Calculated properties

AlBa2SbO6 (Fm-3m)
functional: r2SCAN
energy of formation: -2.70 eV/atom

Rh3CaGe2 (Imma)
functional: r2SCAN
energy of formation: -0.77 eV/atom

PdCuBa2O4 (Amm2)
functional: r2SCAN
calculated least direct gap: 0.70 eV

AgMgF5 (C2/c)
functional: r2SCAN
mean voltage with Li down to 1.5 V: 4.79 V
capacity for Li down to 1.5 V: 354 mAh/g
change of volume with Li down to 1.5 V: 4 %

FeBrF2 (P4/nmm)
functional: r²SCAN+rVV10
net moment: 0.00 μB/atom

BiTlOF2 (Pnma)
functional: HSE06
calculated least direct gap: 3.88 eV

SnPtS (P2_13)
functional: PBE
density: 9.63 g/cm³
energy above competing phases: -78 meV/atom
cohesive energy: 4.49 eV/atom
experiment: SnPtS (orthorhombic): density 10.06 g/cm³ (X-ray density)

FeAsO4 (I41md)
functional: a learned potential, harmonic, on a structure that the potential relaxed and DFT didn't
lowest optical phonon at Γ (negative if imaginary) by a learned potential: 145 cm⁻¹
highest phonon at Γ without the LO shift by a learned potential: 864 cm⁻¹
lowest phonon among the waves that double the cell (negative if imaginary) by a learned potential: 104 cm⁻¹
most imaginary phonon (negative, or 0 if there is none) by a learned potential: 0 cm⁻¹
top of the phonon spectrum by a learned potential: 864 cm⁻¹
mean phonon frequency by a learned potential: 431 cm⁻¹

Mn2K3O8 (R-3m)
functional: r²SCAN+U
energy of formation: -1.55 eV/atom

O3-ScNaO2 (R-3m)
functional: PBE
bulk modulus: 104 GPa

Pb4Ba3Te7 (R3)
functional: DD-r²SCANH with spin-orbit coupling
excess of the least direct gap over the band gap by DD-r2SCANH: 0.00 eV

Hg2GeTe4 (I-42m)
functional: PBE
volume: 36.0 Å³/atom

AgCaPO4 (P3m1)
functional: r²SCAN+rVV10
density: 4.51 g/cm³
energy above competing phases: 111 meV/atom
cohesive energy: 5.24 eV/atom

Cs2Ag2ZrTe4 (P42/mcm)
functional: r2SCAN
net moment: 0.00 μB/atom

BiCs3F6 (Fm-3m)
functional: r2SCAN
density: 4.66 g/cm³
energy above competing phases: 50 meV/atom
cohesive energy: 3.75 eV/atom

Cu3LaBa2O6 (P4/mmm)
functional: r2SCAN
density: 6.36 g/cm³
energy above competing phases: -19 meV/atom
cohesive energy: 5.16 eV/atom
states at Fermi level: 0.14 per eV per atom

AuLuOSe (Cmme)
functional: vdW-DF-cx
volume: 17.8 Å³/atom

ε-Ti2N (P4_2/mnm)
functional: r2SCAN
energy of formation: -1.46 eV/atom
experiment: formation enthalpy -397.4 kJ/mol (handbook value quoted as experimental)

Lu2BaO4 (Cmcm)
functional: HSE06
calculated least direct gap: 4.47 eV
density: 8.67 g/cm³
energy above competing phases: 45 meV/atom

ReLi2I6 (P-62m)
functional: r²SCAN+rVV10
energy of formation: -0.57 eV/atom

GaMn3Nb2 (P6_3/mmc)
functional: PBE
density: 8.37 g/cm³
energy above competing phases: 1 meV/atom
cohesive energy: 4.92 eV/atom
states at Fermi level: 0.96 per eV per atom

Mn2Ca3P2F4 (I4/mmm), transition: Néel
functional: r²SCAN disordered spins
mean-field Néel temperature from disordered spins: 1698 K

ZnBaO2 (P6_3/mmc)
functional: HSE06
calculated least direct gap: 4.36 eV

Co3Ta (P6_3/mmc)
functional: r2SCAN
size of the spin polarisation at Fermi level: 90 %